Simulation summary

Task: estimate the r²SCAN+rVV10 result for Sc6BiSb2Te3 in C2/m.
Answer: ħω_p (intraband, unscreened) 3.72 eV, lowest principal unscreened plasma frequency 3.35 eV, lowest bulk plasmon energy 16.08 eV, total solar absorptance of an opaque surface 60 %, visible light transmittance of a 10 nm film 41 % and spectral width of the indefinite-permittivity range 0.00 eV

Q: What does r²SCAN+rVV10 give for triclinic C₁₆H₂₆FeSe₂Si₂ in #2?
A: The cell volume per atom is 10.1 Å3/atom.
As measured, it has a volume of 10.76 Å³/atom (200 K, diffraction).

Q: What does r²SCAN+rVV10 give for tetragonal Rb₂HgI₂F₂ in #139?
A: The CBM effective mass is 0.47 m_e.

Q: What does r²SCAN give for rhombohedral Mg₇Al₁₀ in #166?
A: The average QTAIM atomic volume of Mg is 8.7 Å³ and the average QTAIM atomic volume of Al is 28.1 Å³.

Task: estimate the r²SCAN+rVV10 result for hexagonal SrZn₃Sb₃ in #176.
Answer: density of states at the Fermi level 0.35 per eV per atom

Task: estimate the HSE result for orthorhombic MnPa₂S₅ in #55.
Answer: computed minimum direct band gap 0.51 eV

Q: What does r²SCAN+SOC give for hexagonal AlTe in #194?
A: The magnitude of the valence-band spin splitting is 0.00 meV, the linear-in-k valence-band spin-splitting parameter is 0.00 eV Å, the conduction band spin-splitting energy is 0.00 meV and the spin-splitting strength α in the conduction band is 0.00 eV Å.

Task: estimate the r²SCAN result for Pd2O3 in C2/m.
Answer: rigidity modulus 62.2 GPa, Young's modulus E 167 GPa, Poisson's ratio σ 0.35, theoretical density 7.64 g/cm³, bulk modulus 178 GPa and universal anisotropic index 0.79

Task: estimate the r²SCAN+SOC result for CrRhIr6 in P4/mmm.
Answer: magneto-crystalline anisotropy energy density K_MCA 0.65 MJ/m³ and magnetocrystalline anisotropy (MCA) 0.45 meV per magnetic atom

Q: What does r²SCAN give for TlNO₃-III?
A: The average Tl Bader charge is 0.88 e, the average N Bader charge is 0.89 e and the average O Bader charge is -0.59 e.

Q: What does r²SCAN give for rhombohedral CaHf₂Ni₉ in #166?
A: The E_f is -0.31 eV per atom.

Q: What does r²SCAN give for tetragonal Pd₁₂AuIn₃ in #123?
A: The density of states at the Fermi level is 0.69 per eV per atom.

Task: estimate the r²SCAN+rVV10 result for Cs2KNp3S8 in R3m.
Answer: nearest-neighbour bond length d(Np–S) 2.63 Å, nearest-neighbour bond length d(K–S) 3.08 Å and nearest-neighbour bond length d(Cs–S) 3.28 Å

Q: What does r²SCAN+rVV10 give for trigonal RbAgThCl₆ in #163?
A: The energy offset between the first and second valence bands is 0.00 eV.

Q: What does r²SCAN give for Na8Cu5O10 in Cm?
A: The total magnetic moment per atom is 0.00 μ_B/atom.

Task: estimate the r²SCAN result for MnPtCu2 in I-4m2.
Answer: total magnetic moment per atom 0.00 μ_B/atom

Task: estimate the r²SCAN+rVV10 result for orthorhombic Ba₃Ag₄Bi₄ in #71.
Answer: orbital-resolved DOS at E_F for Ba 5d (eV⁻¹ per Ba atom) 0.14, orbital-resolved DOS at E_F for Ag 4d (eV⁻¹ per Ag atom) 0.031, orbital-resolved DOS at E_F for Bi 6s (eV⁻¹ per Bi atom) 0.010 and orbital-resolved DOS at E_F for Bi 6p (eV⁻¹ per Bi atom) 0.26

Q: What does r²SCAN give for tetragonal ZrTi₃Fe₂ in #123?
A: The cell volume per atom is 15.5 Å3/atom.

Task: estimate the r²SCAN+rVV10 result for orthorhombic Sr₂SnS₃ in #71.
Answer: C11 96.8 GPa, C12 18.5 GPa, C13 51.6 GPa, C22 133 GPa, C23 19.0 GPa and C33 98.6 GPa

Q: What does r²SCAN give for orthorhombic V₂Rh₃Cu in #65?
A: The average QTAIM atomic volume of V is 9.5 Å³, the average QTAIM atomic volume of Rh is 16.4 Å³ and the average QTAIM atomic volume of Cu is 11.2 Å³.

Task: estimate the r²SCAN result for La2ZnPtO6 in R-3.
Answer: in-plane (ab) electron effective mass 1.3 m_e and conduction-band effective mass along c 1.1 m_e

Q: What does r²SCAN give for tetragonal CaZn₂GaSi in #119?
A: The imaginary part of the interband dielectric function at 0.5 eV is 23, the imaginary part of the interband dielectric function at 0.75 eV is 20, the imaginary part of the interband dielectric function at 1 eV is 19, the imaginary part of the interband dielectric function at 1.25 eV is 12, the imaginary part of the interband dielectric function at 1.5 eV is 12 and the imaginary part of the interband dielectric function at 2 eV is 27.

Task: estimate the r²SCAN result for cubic Ra₂LaPtO₆ in #225.
Answer: cell volume per atom 16.2 Å3/atom

Q: What does r²SCAN give for monoclinic PdCu₂Au₆ in #12?
A: The nearest-neighbour bond length d(Cu–Au) is 2.66 Å, the minimum Cu–Cu interatomic distance is 2.66 Å and the nearest-neighbour bond length d(Pd–Au) is 2.85 Å.